compound  space group  system  method  remark  result  experiment
YAgS4  P4/nbm  -  rev-vdW-DF2  -  volume 19.5 Å³/atom  -
HfNTe  C2/m, #12  -  r2SCAN  -  energy of formation -1.34 eV/atom  -
Lu2YN3  P-3m1, #164  -  HSE06  -  calculated band gap 0.93 eV  -
Sc4AlN3  Pmmn, #59  neutral missing aluminum atom (v_{Al}), Al-rich  r2SCAN  -  defect formation energy 1.84 eV  -
Mn4GeP  Pnma, #62  (001) facet  r2SCAN  -  work function 4.23 eV  -
Rb3Li2ZnAsTe2  Pmmn, #59  -  HSE06+D3  -  calculated least direct gap 2.09 eV; calculated band gap with spin-orbit coupling 1.83 eV; density 4.46 g/cm³; energy above competing phases 51 meV/atom  -
PtIn  P63/mmc, #194  -  r2SCAN  -  density 12.66 g/cm³; energy above competing phases -34 meV/atom; cohesive energy 4.67 eV/atom; states at Fermi level 0.30 per eV per atom  -
CsRb2Mg2Cl7  I4/mmm  -  HSE06  -  calculated least direct gap 6.33 eV  -
BaNiO2  Cmcm, #63  -  r²SCAN+rVV10  -  volume 15.7 Å³/atom  volume 15.58 Å³/atom (diffraction)
GaCrMo2O8  Immm, #71  -  r²SCAN+U  -  volume 10.6 Å³/atom  -
La3Mo2N6  I4/mmm, #139  (110) facet  r2SCAN  -  work function 4.06 eV  -
BaY2S4  Pnma  (100) surface  r²SCAN+rVV10  -  surface energy 0.79 J/m2  -
NaCl-type YH  Fm-3m  -  r2SCAN  -  net moment 0.00 μB/atom  -
lithium aluminum telluride  I-42d, #122  neutral missing lithium atom (v_{Li})  r²SCAN+rVV10  -  change of the net moment by a vacancy 0.88 μB  -
Pr2Ti3O9  P-3c1, #165  ion: Cu, by: interstitial, directions: 1  r²SCAN (on a learned potential's structures, which DFT didn't relax again where its forces were small, with any size correction from that potential's own relaxations)  -  migration barrier for interstitial Cu along the easiest path 4.16 eV  -
(NH4)6Tl3Mg8RuF27  P1, #1  (001) facet  r2SCAN  may be polar  surface energy 0.80 J/m2  -
BaPa2O6  C2/m, #12  -  r²SCAN, of the electrons alone, at long wavelengths  -  birefringence 0.069; refractive index 2.269  -
ScCo2  Fd-3m, #227  (211) facet  r2SCAN  -  surface energy 2.15 J/m2  -
Ta2Ir2AlSb  I-42d, #122  (101) facet  PBEsol  may be polar  surface energy 2.42 J/m2  -
zinc hexafluorostannate  Fm-3m, #225  -  r²SCAN+rVV10  -  energy of formation -2.69 eV/atom  -
LuTiSi  P4/nmm, #129  (001) facet  r2SCAN  -  work function 2.88 eV  -
Li2HfGe2  I4/mmm, #139  -  PBEsol  -  volume 15.9 Å³/atom  -
YTcSi2  Cmcm, #63  (150) facet  r2SCAN  -  surface energy 1.46 J/m2  -
Sr2Si5N8  Pmn21, #31  -  HSE06  -  calculated band gap 4.46 eV  optical gap 4.4 eV (approximate, reflection spectrum)